Calculated properties

GGA-PBE predicts that HfWO5 (space group Pm) (+1.5% biaxial strain in the (100) plane) has a volume of 14.3 Å3/atom.
SevenNet-l3i5 (machine-learned potential) predicts that TaTeF2 (space group P4/mmm) has a volume of 22.9 Å3/atom.
MACE-MPA-0+D3(BJ) (machine-learned potential) predicts that ordered CoGe0.5Si0.5 (space group P21) (uniaxial [100] strain of +0.75%) has a volume of 11.2 Å3/atom.
GGA-PBEsol predicts that Sn3Si7 (space group R3m) has a volume of 24.0 Å3/atom.
PET-OMAD-S (machine-learned potential) gives Heusler SnNi2Li a volume of 12.9 Å3/atom. Measurements on it find a volume of 13.25 Å³/atom (diffraction).
LDA+U predicts that Ti2PbSrO6 (space group P4/mmm) has a volume of 11.8 Å3/atom.
PET-OMAD-S (machine-learned potential) gives GaGeSbTe4 (space group I-4m2) a volume of 28.2 Å3/atom.
r²SCAN predicts that rutile NiF2 (-0.8% isotropic strain within the (001) plane) has a volume of 10.9 Å3/atom. Measurements on unstrained NiF2 (P42/mnm) find a volume of 11.11 Å³/atom (diffraction).